First-principles data

NiZn5 (space group P-62m, No. 189) by r²SCAN+rVV10 → bulk modulus 125 GPa
Mg2VO3 (space group C2/m) by r²SCAN+U with the gap of HSE06, with independent particles → imaginary refractive index k of the film at 193 nm 0.04, refractive index n of the film at 193 nm 2.04
Ca3BiO6 (space group R-3, No. 148) by r²SCAN → highest magnetic moment on any atom 0.17 μ_B, magnetization 0.08 T, abs((N_↑ − N_↓)/(N_↑ + N_↓)) at E_F 100 %, lowest energy among non-FM spin configurations, referenced to FM 11 meV per magnetic atom
InGeSe (space group R-3m, No. 166) by TASK → theoretical direct–fundamental bandgap difference (TASK) 0.00 eV
Sr3CaO4 (space group Cmmm, No. 65), carriers: electrons by PBEsol, with the gap widened to HSE06's → high-frequency dielectric constant with the band gap corrected to the HSE06 value 3.4, static relative permittivity ε_r with the bandgap opened to match HSE06 23.2
CsPaO3 (space group Pm-3m, No. 221) by DD-RSH-CAM with spin-orbit coupling → theoretical band gap E_g 5.74 eV
Cu2As2O7 (space group C2/m) by r²SCAN+U → theoretical E_g^dir 2.57 eV, theoretical SOC-corrected band gap 2.45 eV
cubic BP by HSE06 → theoretical band gap E_g 1.95 eV; vs experiment: band gap = 2.1 eV
LaInO (space group P4/nmm, No. 129), (1 0 1) surface plane by r²SCAN+rVV10 → WF 2.84 eV
La4Te7 (space group P-4b2, No. 117), temperature: 300 by Boltzmann equation in r²SCAN+rVV10 → average phonon linewidth-to-frequency ratio at 300 K from the Boltzmann transport equation with r2SCAN 0.98 %, off-diagonal share of the lattice thermal conductivity at 300 K from r2SCAN Boltzmann transport 10.35 %
In7Te (space group Fm-3m, No. 225) by r²SCAN, with independent particles → imaginary refractive index k of the film at 193 nm 1.85, refractive index n of the film at 193 nm 0.23
MgNi2F6 (space group P-31m, No. 162), temperature: 300 by Boltzmann equation in the hybrid HSE06 → phonon ⟨Γ/ω⟩ at 300 K (HSE06, BTE) 1.37 %, relative coherence contribution to the lattice thermal conductivity at 300 K (BTE, HSE06) 4.25 %
Ba(OH)2 (space group P2_1/c, No. 14) by the Bethe-Salpeter equation for an X-ray absorption spectrum (on r²SCAN's bands) (remark: at one of O's 4 sites) → X-ray absorption cross section at the first maximum of the oxygen K edge from the Bethe–Salpeter equation 2.26 Mb
Li2CeAs2 (space group P-3m1), temperature: 300, mass of: Li, mass: 35.0 by Boltzmann equation in r²SCAN, with Li's mass set to 35 → relative coherence contribution to the lattice thermal conductivity at 300 K (BTE, r2SCAN, one element's mass changed) 1.49 %, Γ_4ph/Γ_total of heat-carrying phonons at 300 K (r2SCAN, BTE, mass of one element changed) 11.2 %, phonon MFP at 50% κ_L accumulation at 300 K from the r2SCAN BTE with the atomic mass of one element modified 24.7 nm, κ_L along a at 300 K (BTE, r2SCAN, one element's mass modified) 7.23 W/(m·K), phonon thermal conductivity along the b axis at T = 300 K from r²SCAN Boltzmann transport calculations with the mass of one atomic species modified 7.23 W/(m·K), κ_L along c at 300 K (r2SCAN BTE, mass of one atomic species changed) 4.52 W/(m·K)
InAlSeS2 (space group P6_1, No. 169) by r²SCAN+rVV10 → formation energy per atom -0.96 eV atom⁻¹
Ti2TaCo (space group P4/mmm, No. 123) by r²SCAN+rVV10, from the Fermi surface → direction-averaged plasma frequency 4.22 eV
zincospiroffite (Zn2Te3O8) by r²SCAN+rVV10 → formation energy per atom -1.33 eV atom⁻¹; vs experiment: formation enthalpy = -1722 kJ/mol (powder, 298.15 K, acid-solution calorimetry in 5 N HCl)
Y3VO6 (space group Cmc21), temperature: 300 by Boltzmann equation in r²SCAN → average phonon linewidth-to-frequency ratio at 300 K from the Boltzmann transport equation with r2SCAN 2.17 %, off-diagonal share of the lattice thermal conductivity at 300 K from r2SCAN Boltzmann transport 10.17 %
Y2HgO4 (space group P-3m1) by r²SCAN → mass density 6.62 g/cm³, energy relative to the most stable decomposition products -18 meV atom⁻¹, crystal binding energy relative to isolated atoms 5.77 eV atom⁻¹
CuScS2 (space group P3m1) by r²SCAN → mass density 3.96 g/cm³, energy relative to the most stable decomposition products -30 meV atom⁻¹, crystal binding energy relative to isolated atoms 4.95 eV atom⁻¹
In7Te10 (space group R32, No. 155) by r²SCAN → lattice thermal conductivity κ_a at 300 K from r2SCAN BTE calculations 0.59 W/(m·K), lattice thermal cond. κ_latt ∥ b (T = 300 K, r2SCAN, Boltzmann eq.) 0.59 W/(m·K), κ_L along c at 300 K (r2SCAN-BTE) 0.89 W/(m·K), phonon MFP at 50% of cumulative κ_L at 300 K from the Boltzmann transport equation with r2SCAN 70.0 nm, κ_L (avg., isotopically pure, 300 K, r2SCAN-BTE) 0.69 W/(m·K), Γ_4ph/Γ_total of heat-carrying phonons at 300 K (r2SCAN, BTE) 22.0 %
MnFeAs (space group P-62m, No. 189) by r²SCAN → bulk modulus 84 GPa
La4Mg3Co2 (space group P2/m, No. 10), (1 0 0) surface plane by r²SCAN → surface energy γ 0.71 J/m²
HfZrCN (space group R3m) by r²SCAN → ρ(300 K) 11.9 μΩ·cm
Lu6WO12 (space group R-3, No. 148) by HSE06 → theoretical E_g^dir 4.41 eV
GdCuS2 (space group P21/c) by r²SCAN with independent particles and HSE06's gap, at long wavelengths → zero-frequency birefringence at the independent-particle level 0.090, independent-particle refractive index in the long-wavelength limit 2.82
KHoO2 (space group R-3m, No. 166) by r²SCANh → cell volume per atom 15.7 Å3/atom
Mg2InSbN4 (space group Pc), temperature: 900, bands: hse06, carriers: electrons, doping: 19 by AMSET without the carriers' screening of phonons (r²SCAN's bands fitted to HSE06's, with spin-orbit coupling) → AMSET thermopower at n = 10¹⁹ cm⁻³ and T = 900 K -233 μV/K, peak n-type thermoelectric power factor S²σ at 900 K from AMSET 5.0 μW/(cm K²), maximum n-type power factor along the best axis at 900 K (AMSET) 5.2 μW/(cm K²), AMSET peak σS² along the most favourable axis divided by σS² along the least favourable axis at equal n-type doping and 900 K 1.0, peak dimensionless figure of merit for electron carriers at 900 K with an assumed phonon thermal conductivity κ_ph 0.34
La2BiTe (space group I41/amd) by r²SCAN+rVV10, with independent particles → imaginary refractive index k of the film at 365 nm 1.55, refractive index n of the film at 365 nm 2.84
LaIrPO (space group P4/nmm) by r²SCAN → formation energy per atom -2.16 eV atom⁻¹
Zn5SeS4 (space group I-4m2, No. 119) by r²SCANh → cell volume per atom 20.2 Å3/atom
ScInTe3 (space group Cmc2_1, No. 36) by r²SCAN+rVV10 → mass density 5.43 g/cm³, energy relative to the most stable decomposition products 17 meV atom⁻¹, crystal binding energy relative to isolated atoms 3.76 eV atom⁻¹